First-principles data

compound & space group & case & theory & result & measured \\
\hline
LuRe$_4$Al$_8$ & I4/mmm & pressurized to 4 GPa & GGA-PBEsol & lattice constant a 8.884 Å; lattice constant c 5.124 Å; density 9.326 g/cm³; mean distance to the nearest neighbour 2.650 Å; mean distance from the Re site to its 10 nearest neighbours 2.626 Å & - \\
ordered Zr$_{0.5}$Ti$_{0.5}$Si & P2$_1$/m & - & GGA-PBE & lattice constant a 5.183 Å; lattice constant b 3.723 Å; lattice constant c 6.811 Å; density 4.935 g/cm³; mean distance to the nearest neighbour 2.550 Å; β of the conventional cell 91.18 ° & - \\
SmFeB3O7 & Cmme & - & PBE+U & lattice constant a 8.000 Å; lattice constant b 11.88 Å; lattice constant c 4.686 Å & - \\
Ge$_5$C$_7$ & Cm & - & r²SCAN & lattice constant a 13.46 Å; lattice constant b 2.853 Å; lattice constant c 7.813 Å; density 5.030 g/cm³; mean distance to the nearest neighbour 1.758 Å; β of the conventional cell 100.4 ° & - \\
ordered Ge$_{0.25}$Si$_{0.75}$O$_2$ & P$\bar{4}$m2 & - & r²SCAN & lattice constant a 5.315 Å; lattice constant c 7.550 Å; density 2.218 g/cm³; mean distance to the nearest neighbour 1.611 Å & - \\
Ga3AlAsSb3 & R3m & +1.5% biaxial strain in the (0001) plane & GGA-PBEsol & lattice constant a 4.315 Å; lattice constant c 41.27 Å; density 5.063 g/cm³; mean distance to the nearest neighbour 2.592 Å; shortest distance from Ga to its first shell of neighbours 2.471 Å; longest distance from Ga to its first shell of neighbours 2.644 Å & - \\
HfRu$_2$NiSi$_4$ & Pm & - & GGA-PBEsol & lattice constant a 5.972 Å; lattice constant b 3.038 Å; lattice constant c 6.229 Å; density 8.111 g/cm³; mean distance to the nearest neighbour 2.352 Å; β of the conventional cell 91.97 ° & - \\
ordered BiTe$_{0.5}$Se$_{0.5}$ & P3m1 & - & PBE+D3(BJ) & lattice constant a 4.323 Å; lattice constant c 23.14 Å; density 8.307 g/cm³; mean distance to the nearest neighbour 3.017 Å; shortest distance from Bi to its first shell of neighbours 2.902 Å; longest distance from Bi to its first shell of neighbours 3.367 Å & - \\
Y6InGaN8 & C2/m & -1.6% uniaxial strain along [010] & DFT-LDA & lattice constant a 21.59 Å; lattice constant b 3.318 Å; lattice constant c 5.871 Å; density 6.585 g/cm³; mean distance to the nearest neighbour 2.324 Å; shortest distance from In to its first shell of neighbours 2.301 Å & - \\
La-123 (Ba$_2$LaCu$_3$O$_7$) & - & +1.6% equibiaxial strain in (001) & GGA-PBEsol & lattice constant a 3.919 Å; lattice constant b 3.970 Å; lattice constant c 11.48 Å; density 6.657 g/cm³; mean distance to the nearest neighbour 2.117 Å; shortest distance from O to its first shell of neighbours 1.845 Å & Ba2LaCu3O7 (Pmmm): a = 3.897, b = 3.934, c = 11.791 Å (X-ray powder diffraction, on the paper's own axes) \\
ordered FeSe$_{0.5}$Te$_{0.5}$ & P$\bar{6}$m2 & uniaxially strained by +3% along [1$\bar{1}$00] & GGA-PBEsol & lattice constant a 3.957 Å; lattice constant c 4.912 Å; density 8.105 g/cm³; mean distance to the nearest neighbour 2.453 Å; shortest distance from Te to its first shell of neighbours 2.592 Å; longest distance from Te to its first shell of neighbours 2.614 Å & - \\
ordered Sn$_{0.25}$Ge$_{0.75}$ & P3m1 & uniaxially strained by +2.4% along [0001] & GGA-PBEsol & lattice constant a 4.151 Å; lattice constant c 13.99 Å; density 5.353 g/cm³; mean distance to the nearest neighbour 2.544 Å; shortest distance from Ge to its first shell of neighbours 2.497 Å; longest distance from Ge to its first shell of neighbours 2.700 Å & - \\
ordered Ba$_{0.5}$Ca$_{0.5}$TiO$_3$ & Fm$\bar{3}$m & +0.75% equibiaxial strain in (111) & r²SCAN & lattice constant a 7.884 Å; density 5.003 g/cm³; mean distance to the nearest neighbour 2.132 Å; shortest distance from O to its first shell of neighbours 1.971 Å; longest distance from O to its first shell of neighbours 1.971 Å; strain normal to the (111) plane -0.445 % & - \\
alpha-TeO2 & P41212 & - & GGA-PBE & lattice constant a 4.976 Å; lattice constant c 7.629 Å; density 5.612 g/cm³ & a = 4.79 Å (α (paratellurite), single crystal), density = 5.9 g/cm³ \\
ordered Hf$_{0.5}$Zr$_{0.5}$S$_2$ & - & nanosheet, +0.8% uniaxial strain along the shortest lattice vector & GGA-PBEsol & lattice constant a 3.642 Å; lattice constant b 6.245 Å; mean distance to the nearest neighbour 2.531 Å; height between the outermost atoms 2.888 Å; shortest distance from Hf to its first shell of neighbours 2.523 Å; longest distance from Hf to its first shell of neighbours 2.534 Å & - \\
ordered Ta$_{0.5}$Nb$_{0.5}$As & Imm2 & +2.4% equibiaxial strain in (100) & r²SCAN & lattice constant a 3.372 Å; lattice constant b 3.541 Å; lattice constant c 12.04 Å; density 9.793 g/cm³; mean distance to the nearest neighbour 2.641 Å; shortest distance from As to its first shell of neighbours 2.638 Å & - \\
ordered Ga$_{0.75}$Al$_{0.25}$P & Cm & +1% equibiaxial strain in (010) & r²SCAN & lattice constant a 12.92 Å; lattice constant b 3.839 Å; lattice constant c 6.748 Å; density 3.628 g/cm³; mean distance to the nearest neighbour 2.368 Å; shortest distance from Ga to its first shell of neighbours 2.368 Å & - \\
ordered Sr$_{0.5}$Ba$_{0.5}$HfO$_3$ & P4/mmm & - & DFT-LDA & lattice constant a 4.090 Å; lattice constant c 8.179 Å; density 8.228 g/cm³; mean distance to the nearest neighbour 2.206 Å; shortest distance from Sr to its first shell of neighbours 2.857 Å; longest distance from Sr to its first shell of neighbours 2.892 Å & - \\
CoNiGeSi & Pmn2$_1$ & -2.4% equibiaxial strain in (001) & GGA-PBE & lattice constant a 3.170 Å; lattice constant b 5.195 Å; lattice constant c 6.022 Å; density 7.313 g/cm³; mean distance to the nearest neighbour 2.290 Å; strain normal to the (001) plane 2.454 % & - \\
Pb2ZnN2 & I4/mmm & at 2.5 GPa & GGA-PBEsol & lattice constant a 3.815 Å; lattice constant c 11.83 Å; density 9.796 g/cm³; mean distance to the nearest neighbour 2.017 Å; change in volume -4.079 % & - \\
ilmenite CdSnO$_3$ & - & uniaxially strained by +2.4% along [0001] & GGA-PBEsol & lattice constant a 5.462 Å; lattice constant c 15.35 Å; density 7.010 g/cm³; mean distance to the nearest neighbour 2.098 Å; shortest distance from O to its first shell of neighbours 2.063 Å; longest distance from O to its first shell of neighbours 2.238 Å & unstrained CdSnO3 (R-3): a = 5.453, c = 14.96 Å; unstrained CdSnO3 (perovskite type, Pnma): density = 7.615 g/cm³ (X-ray cell volume) \\
VGe$_2$ & I4/mmm & pressurized to 3 GPa & GGA-PBEsol & lattice constant a 3.222 Å; lattice constant c 8.132 Å; density 7.721 g/cm³; mean distance to the nearest neighbour 2.624 Å; mean distance from the V site to its 10 nearest neighbours 2.654 Å & - \\
Cu$_2$O & Pn$\bar{3}$m & uniaxially strained by +1.5% along [111] & GGA-PBEsol & lattice constant a 4.249 Å; density 6.197 g/cm³; mean distance to the nearest neighbour 1.840 Å; shortest distance from Cu to its first shell of neighbours 1.840 Å; longest distance from Cu to its first shell of neighbours 1.841 Å; mean transverse strain -0.750 % & unstrained Cu2O (cubic, Pn-3m): a = 4.27 Å (300 K); unstrained Cu2O (cuprite, Pn-3m): density = 6.104 g/cm³ (from cell volume) \\
hexagonal InGaO3 & P63/mmc & - & GGA-PBEsol & lattice constant a 3.329 Å; lattice constant c 12.06 Å; density 6.672 g/cm³; mean distance to the nearest neighbour 1.992 Å; shortest distance from Ga to its first shell of neighbours 1.922 Å; longest distance from Ga to its first shell of neighbours 1.963 Å & a = 3.31, c = 12.039 Å (diffraction) \\
ordered HgS$_{0.5}$Te$_{0.5}$ & R3m & uniaxially strained by +1.5% along [11$\bar{2}$0] & DFT-LDA & lattice constant a 4.319 Å; lattice constant c 21.24 Å; density 8.051 g/cm³; mean distance to the nearest neighbour 2.585 Å; shortest distance from Hg to its first shell of neighbours 2.505 Å; longest distance from Hg to its first shell of neighbours 2.777 Å & - \\
FeCo$_3$PtNi$_3$ & P4mm & uniaxially strained by +1% along [001] & GGA-PBE & lattice constant a 3.596 Å; lattice constant c 7.238 Å; density 10.71 g/cm³; mean distance to the nearest neighbour 2.518 Å; shortest distance from Ni to its first shell of neighbours 2.506 Å; longest distance from Ni to its first shell of neighbours 2.616 Å & - \\
Sr$_2$TiRuO$_6$ & P4/mmm & - & GGA-PBE & lattice constant a 5.614 Å; lattice constant c 3.889 Å; density 5.693 g/cm³; mean distance to the nearest neighbour 2.120 Å & - \\
PtCu & P4/mmm & pressurized to 9 GPa & GGA-PBEsol & lattice constant a 2.706 Å; lattice constant c 3.496 Å; density 16.78 g/cm³; mean distance to the nearest neighbour 2.592 Å; shortest distance from Pt to its first shell of neighbours 2.592 Å; longest distance from Pt to its first shell of neighbours 2.706 Å & PtCu (rhombohedral mineral, R-3m) at ambient pressure: density = 15.63 g/cm³ (calculated from X-ray cell) \\
Cd$_3$BiNAs$_2$ & P$\bar{6}$m2 & pressurized to 3 GPa & r²SCAN & lattice constant a 4.322 Å; lattice constant c 10.94 Å; density 6.659 g/cm³; mean distance to the nearest neighbour 2.437 Å; shortest distance from N to its first shell of neighbours 2.387 Å; longest distance from N to its first shell of neighbours 2.496 Å & - \\
ZnPb$_3$ & P6$_3$/mmc & - & r²SCAN & lattice constant a 6.746 Å; lattice constant c 5.636 Å; density 10.27 g/cm³; mean distance to the nearest neighbour 3.324 Å & - \\
In8PAs7 & I-42m & +0.75% biaxial strain in the (110) plane & GGA-PBEsol & lattice constant a 6.071 Å; lattice constant c 24.40 Å; density 5.444 g/cm³; mean distance to the nearest neighbour 2.617 Å; shortest distance from As to its first shell of neighbours 2.635 Å; longest distance from As to its first shell of neighbours 2.652 Å & - \\
MoP & P-6m2 & -0.8% biaxial strain in the (0001) plane & GGA-PBE & lattice constant a 3.215 Å; lattice constant c 3.211 Å; density 7.332 g/cm³; mean distance to the nearest neighbour 2.454 Å; shortest distance from P to its first shell of neighbours 2.454 Å; longest distance from P to its first shell of neighbours 2.454 Å & unstrained MoP (P-6m2): density = 7.2 g/cm³ (X-ray); unstrained MoP (hP2, P-6m2): a = 3.23 Å \\